Computed values

Compound	Symmetry	System	measured	Method	Theoretical band gap [eV]
CaAl₂Se₄	-	(100)-cut slab, about 7 Å thick (on the ordered crystal's own axes)	-	HISS	4.4
NbNO	C2/m	-	NbNO (P21/c): optical gap 2.1 eV (at an unstated temperature, on a film)	HSE06@PBE	2.9
ordered WSe₀.₅Te₁.₅	P2/m	nanosheet, 1 layer	-	HSE06	1.6
TaNb₂WMo₄	P2/m	-	-	HSE06	0.0
PtCu₃Al₄	Im3̄m	-	-	r²SCAN	0.0
VMoN₂ (112̄0)	P6̄m2	5.6 Å film	-	r2SCAN+D3(BJ)-ATM	0.0
Pb2SSe	P4/nmm	-	PbS0.5Se0.5 (alloy, Fm-3m): band gap 0.33 eV (300 K)	HSE06	0.8
Ir₂Ni₅Ga (110)	Fmmm	4.2 Å film	-	HSE12s	0.0